Computed values

Crystal & Symmetry & System & measured & Theory & Remark & Result \\
\hline
L12 Fe$_{3}$Pt & Pm-3m, no. 221 & - & ordered moment 2.7 μB (Cu3Au type, for Fe, 4.2 K, atomically ordered) & r2SCAN meta-GGA & - & D(E) averaged from about 0.2 eV below to about 0.2 eV above E$_{F}$ 0.983 states/eV per atom; spin polarization P close to the Fermi level -70.58 %; max. atomic spin moment m$_{s}$ 3.058 Bohr magnetons \\
Pb3C2Ge & P3m1 & +1.5% uniaxial strain along [0001] & - & r²SCAN+rVV10 & - & D(E) averaged from about 0.2 eV below to about 0.2 eV above E$_{F}$ 0.222 states/eV per atom \\
SrAg2Ge2 & I4/mmm & - & - & PBEsol+D3(BJ) & - & D(E) averaged from about 0.2 eV below to about 0.2 eV above E$_{F}$ 0.305 states/eV per atom \\
MnCo$_{3}$ & Pm-3m, no. 221 & - & - & GGA-PBE & doubtful & D(E) averaged from about 0.2 eV below to about 0.2 eV above E$_{F}$ 1.819 states/eV per atom; mean Fermi velocity ⟨v$_{F}$⟩ 2.312 10⁵ m/s \\
beta-manganese(IV) oxide & - & -0.5% equibiaxial strain in (100) & unstrained MnO2 (rutile, P42/mnm): ordered moment 2.34 μB (for Mn, neutron scattering) & GGA-PBEsol & - & D(E) averaged from about 0.2 eV below to about 0.2 eV above E$_{F}$ 0.228 states/eV per atom; max. atomic spin moment m$_{s}$ 2.416 Bohr magnetons; energy difference ΔE with respect to the unstrained lattice 0.206 meV/atom; average in-plane stress (σ$_{xx}$ + σ$_{yy}$)/2 (tensile > 0) -0.722 GPa \\
V$_{6}$SiAs & Pm-3, no. 200 & uniaxially strained by -0.5% along [001] & - & SCAN & - & D(E) averaged from about 0.2 eV below to about 0.2 eV above E$_{F}$ 0.977 states/eV per atom \\
LaNi2ZnSi & I4mm & - & - & GGA-PBE & - & D(E) averaged from about 0.2 eV below to about 0.2 eV above E$_{F}$ 0.871 states/eV per atom \\
HfTiS$_{4}$ & R-3m, no. 166 & - & - & GGA-PBEsol & - & D(E) averaged from about 0.2 eV below to about 0.2 eV above E$_{F}$ 0.412 states/eV per atom \\
tetragonal BaFe2As2 & I4/mmm & -1.5% biaxial strain in the (110) plane & - & GGA-PBE & doubtful & D(E) averaged from about 0.2 eV below to about 0.2 eV above E$_{F}$ 0.625 states/eV per atom; energy difference ΔE with respect to the unstrained lattice 4.655 meV/atom; average in-plane stress (σ$_{xx}$ + σ$_{yy}$)/2 (tensile > 0) -2.473 GPa \\
hcp copper & - & - & - & GGA-PBE & - & D(E) averaged from about 0.2 eV below to about 0.2 eV above E$_{F}$ 0.325 states/eV per atom; mean Fermi velocity ⟨v$_{F}$⟩ 9.977 10⁵ m/s \\
TaVSe5 & Pm & on the lattice of TaNbSe5 & - & GGA-PBE & - & D(E) averaged from about 0.2 eV below to about 0.2 eV above E$_{F}$ 0.479 states/eV per atom; spin polarization P close to the Fermi level 52.77 %; max. atomic spin moment m$_{s}$ 1.740 Bohr magnetons \\
CuGaCr$_{2}$Se$_{6}$ & R3, no. 146 & - & - & r2SCAN meta-GGA & - & D(E) averaged from about 0.2 eV below to about 0.2 eV above E$_{F}$ 0.347 states/eV per atom; spin polarization P close to the Fermi level 50.80 %; max. atomic spin moment m$_{s}$ 2.881 Bohr magnetons \\